diffusion Monte Carlo on cohesion (with LDA's fixed nodes) gives MgAs2O6 in P-31m a cohesive energy by diffusion Monte Carlo of 4.52 eV per atom.
r2SCAN meta-GGA predicts that Cu3ScO3 in P2/c has a volume of 12.3 Å³ per atom.
r2SCAN meta-GGA predicts that Nb11MoSb4 in P-4m2 has an energy given off on taking up H2 of 0.44 eV per molecule and a mass that the first step takes up as H2 of 0.44 %.
r2SCAN meta-GGA gives Sr2HfZn in P4/mmm a formation energy of 0.12 eV per atom.
r2SCAN meta-GGA gives HfFeRh2 in Fm-3m (remark: the magnetic order is undecided) a magnetic moment of 0.99 μB per atom.
r2SCAN meta-GGA predicts that Cm in P63/mmc has a formation energy of 0.00 eV per atom.
r2SCAN meta-GGA gives CeYPaO6 in Cmmm a magnetic moment of 0.00 μB per atom.
r2SCAN meta-GGA predicts that the CsAgI2 (110) surface in Cmc21 (remark: perhaps lowered by a distortion) has a surface energy of 0.14 J/m².
HSE06 hybrid DFT predicts that CrB2 (chromium diboride) in R-3m has a bulk modulus in HSE06 of 146 GPa, a shear modulus in HSE06 of 202 GPa and a Young's modulus in HSE06 of 415 GPa. Experimentally, CrB2 (P6/mmm) has a bulk modulus of 230 GPa (powder, high-pressure X-ray diffraction), a shear modulus of 175 GPa (single crystal, 300 K, rectangular parallelepiped resonance) and a Young's modulus of 540 GPa.
r2SCAN meta-GGA gives Rb3Ba7Ni5Ir5O30 in P3m1 a formation energy of -1.69 eV per atom.
r2SCAN meta-GGA predicts that Zr2W3B3 in P4/mbm has a density of 11.94 g/cm³, an energy above competing phases of 252 meV/atom, a cohesive energy of 7.10 eV/atom and a states at Fermi level of 0.44 per eV per atom.
r2SCAN meta-GGA predicts that YPt4In in Cmmm has a volume of 18.9 Å³ per atom.
r2SCAN+U gives Li2CoO2 in Ibca a density of 3.53 g/cm³ and an energy above competing phases of 7 meV/atom.
DFT (PBEsol) predicts that the Co2Pd14S7 (111) surface in Fmm2 has a surface energy of 1.23 J/m².
r2SCAN meta-GGA predicts that MnNiGa in I4mm has a magnetic moment of 1.45 μB per atom.
r2SCAN+U predicts that FeOF in P63/mmc has a formation energy of -2.02 eV per atom.
diffusion Monte Carlo on cohesion (with LDA's fixed nodes, against r2SCAN) gives γ-C2S in Pnma a correction by diffusion Monte Carlo to the cohesive energy of -0.06 eV per atom.
r2SCAN meta-GGA predicts that Fe3Co4B3 in P63mc has a formation energy of -0.16 eV per atom.
r2SCAN meta-GGA gives ScN (scandium mononitride) in P63/mmc a magnetic moment of 0.00 μB per atom.
r2SCAN+rVV10 gives YBiCoS5 in Pmn21 a volume of 19.5 Å³ per atom.
r2SCAN meta-GGA gives NaSrNbVO6 in P21 a formation energy of -2.87 eV per atom.
r2SCAN meta-GGA predicts that AgRuTaO5 in P2/m has a formation energy of -1.72 eV per atom.
r2SCAN meta-GGA gives Mn2GaSb in P4/nmm a formation energy of -0.05 eV per atom.
r2SCAN+rVV10 predicts that CsAuBr3 in C2/m has a bulk modulus of 13 GPa.
r2SCAN meta-GGA predicts that Cu22BeAl4 in F-43m has a shear modulus of 54 GPa and a Young's modulus of 145 GPa.
r2SCAN+rVV10 predicts that Ru2O2(SO4) in P42/mbc has a density of 5.28 g/cm³, an energy above competing phases of 197 meV/atom and a cohesive energy of 4.76 eV/atom.
r2SCAN meta-GGA gives Si3BN5 in P-6 a density of 3.16 g/cm³, an energy above competing phases of 133 meV/atom and a cohesive energy of 6.07 eV/atom.
HSE06+D3 gives Cu3Sn2O5 in P1 a magnetic moment of 0.00 μB per atom.
r2SCAN+U gives Cu2Ni2O5 in P-1 a density of 6.18 g/cm³ and an energy above competing phases of 46 meV/atom.
r2SCAN+rVV10 predicts that FeP3N6 in P1 has a largest atomic moment of 3.58 μB, a magnetisation of 0.00 T and a lead of parallel spins over the best other order of -39 meV per magnetic atom.
r2SCAN+U predicts that LiMnFeO3 in Cm has a gain of the lowest order found, collinear or not, over the try's own of 10.5 meV per magnetic atom, a gain of a non-collinear order with the crystal held of 8.4 meV per magnetic atom, an angle between the nearest spins that lie on no one line of 103 °, a gain of a non-collinear order over the lowest collinear one of 10.5 meV per magnetic atom, a gain of a non-coplanar order over the lowest flat or collinear one of 0.0 meV per magnetic atom and a lead of the lowest order, collinear or not, over parallel spins of 257 meV per magnetic atom.
r2SCAN meta-GGA gives BiRuO3(OH)2 in Cc a shear modulus of 39 GPa and a Young's modulus of 98 GPa.